DFT results

formula & space group & case & theory & remark & result & measured \\
\hline
cubic cobalt monogermanide & - & - & LDA & - & calculated E$_g$ 0.00 eV & band gap 0 eV (metallic, no gap) \\
Zn$_5$CdS$_4$Se$_2$ & P3m1 & applied [0001]–[11$\bar{2}$0] shear of +6.75% & PBEsol & without LO-TO splitting & highest-frequency Γ mode without LO–TO splitting 336 cm^-1 & - \\
lithium copper aluminum selenide LiCuAl$_2$Se$_4$ & I$\bar{4}$ & - & PBEsol & without LO-TO splitting & highest-frequency Γ mode without LO–TO splitting 381 cm^-1 & - \\
Ti2RhZn & Fm-3m & - & r²SCAN & - & formation enthalpy -0.45 eV/atom & - \\
Ir$_6$Zn$_3$ZrAl$_2$ intermetallic & Immm & ε$_{biax}$ = +1.5% in the (100) plane & PBEsol & - & softest optical mode frequency at q = 0 (negative if unstable) 85.08 cm^-1 & - \\
Au$_2$AgIn intermetallic & P4/mmm & - & HSE12s & - & atomic volume 18.9 Å³/atom & - \\
CaNiCu$_2$ intermetallic & R3m & - & LDA & - & calculated E$_g$ 0.00 eV & - \\
ordered In$_{0.4}$Ga$_{0.4}$Al$_{0.2}$P & R3m & - & LDA & - & formation enthalpy -0.35 eV/atom & - \\
CaO$_4$Br$_2$ & Ccce & - & DD-RSH-CAM & - & calculated E$_g$ 5.50 eV & - \\
niobium vanadium sulfide NbVS$_5$ & Pnma & - & PET-OMAD-S (machine-learned potential) & without LO-TO splitting & highest-frequency Γ mode without LO–TO splitting 537 cm^-1 & - \\
SnHf$_2$S$_4$Se$_2$ & Cm & - & N12 & - & m$_h$* (harmonic average over directions) 0.502 m₀ & - \\
Hf4AlC2As & P-6m2 & - & MACE-MPA-0 (machine-learned potential) & - & formation enthalpy -0.86 eV/atom & - \\
zirconium niobium gallium carbide ZrNbGaC & P6$_3$mc & - & r²SCAN & - & electron-phonon resistivity at 300 K 25.2 μΩ cm & - \\
Zn$_5$CdS$_5$Se & P3m1 & - & PBEsol+D3 & doubtful: it includes the strain energy of another functional's geometry & formation enthalpy -0.82 eV/atom & - \\
sodium thallium gallium selenide Na$_2$TlGaSe$_6$ & Cm & - & LDA & - & atomic volume 24.1 Å³/atom & - \\
Al$_2$CaSeTe$_3$ & P1 & - & HSE06 & doubtful: the cells may differ in a second way, such as a distortion that only some of them made, so their differences needn't come from the stated change & calculated E$_g$ 3.35 eV & - \\